DFT results

Task: estimate the DFT-PBEsol result for MoSiC2 (P63mc) (-1% biaxial strain in the (0001) plane).
Answer: volume 11.3 Å³ per atom

Task: estimate the DFT-PBE result for Mg2ZnO3 (C2/m, monoclinic) (biaxial ε∥ = +1.5%, (001) plane).
Answer: volume 10.0 Å³ per atom

Q: What does PBE+D3(BJ) give for CuTe2I (P21/c, monoclinic)?
A: The volume is 29.5 Å³ per atom.
Experiment gives it a volume of 30.99 Å³/atom (diffraction).

Q: What does PET-OMat-S (machine-learned potential) give for Ca2TiCrO6 (P4/mmm) (at 4 GPa)?
A: The volume is 11.2 Å³ per atom.

Q: What does DFT-PBEsol give for antiperovskite Ca3SnO (Pm-3m, cubic)?
A: The volume is 21.8 Å³ per atom.
Experimentally, Ca3SnO (Pm-3m) has a volume of 22.59 Å³/atom (diffraction).

Task: estimate the MACE-MPA-0+D3(BJ) (machine-learned potential) result for HfTi2SiO8 (Pm) (+1.5% uniaxial strain along [010]).
Answer: volume 10.3 Å³ per atom

Q: What does DFT-PBEsol give for hexagonal-diamond Ge (biaxial ε∥ = -0.8%, (10-10) plane)?
A: The volume is 22.7 Å³ per atom.
In experiments on unstrained Ge (Fd-3m), the volume is 22.63 Å³/atom (diffraction).

Q: What does PBE+D4 give for MgZn (P-6m2)?
A: The volume is 18.1 Å³ per atom.

Task: estimate the DFT-PBEsol result for NbCuCo2 (P4/mmm, tetragonal).
Answer: volume 11.9 Å³ per atom

Task: estimate the GFN1-xTB (tight binding) result for InAl2As3 (I-4m2, tetragonal) (remark: doubtful: it relaxed to a cell whose proportions differ from the given one's by over 8%).
Answer: volume 23.0 Å³ per atom

Q: What does DFT-PBE give for VTiTaC3 (I4mm, tetragonal) (biaxial ε∥ = -1.6%, (001) plane)?
A: The volume is 9.9 Å³ per atom.

Q: What does PET-OMat-S (machine-learned potential) give for MgGeN2 (P3m1, trigonal)?
A: The volume is 12.3 Å³ per atom.

Q: What does DFT-PBE give for LaScSi2O7 (C2)?
A: The volume is 13.1 Å³ per atom.

Q: What does DFT-PBE give for Cs2HfWCl6 (P-3m1, trigonal)?
A: The volume is 29.1 Å³ per atom.

Task: estimate the DFT-PBE result for Mg4HfSiO8 (C2/m, monoclinic).
Answer: volume 11.0 Å³ per atom

Q: What does DFT-PBEsol give for Ca3Zr3Sn2C2 (P-4m2) (+0.5% biaxial strain in the (100) plane)?
A: The volume is 20.7 Å³ per atom.

Task: estimate the PET-OMAD-S (machine-learned potential) result for Cd3HgZnSe5 (Cm, monoclinic) (Cm-type order, 67% pairs of dissimilar atoms).
Answer: volume 27.0 Å³ per atom

Q: What does DFT (LDA) give for Al2PBr (R-3m) (at 0.5 GPa)?
A: The volume is 19.4 Å³ per atom.

Task: estimate the SevenNet-l3i5+D3(BJ) (machine-learned potential) result for Ga4Se3S (P3m1).
Answer: volume 23.8 Å³ per atom

Task: estimate the DFT-r2SCAN result for KAg2Cl3 (Immm).
Answer: volume 24.1 Å³ per atom

Q: What does DFT-PBE give for LaLuNi2O6 (Imm2) (no spin)?
A: The volume is 11.1 Å³ per atom.

Q: What does DFT-r2SCAN give for SnSi4CGe4 (Cm, monoclinic) (biaxial ε∥ = +1.6%, (001) plane)?
A: The volume is 20.3 Å³ per atom.

Q: What does SevenNet-l3i5 (machine-learned potential) give for InGaO3 (R32)?
A: The volume is 11.6 Å³ per atom.
Measurements on InGaO3 (P63/mmc) find a volume of 11.42 Å³/atom (diffraction).

Task: estimate the DFT-PBEsol result for YLaCl6 (P-6, hexagonal).
Answer: volume 24.3 Å³ per atom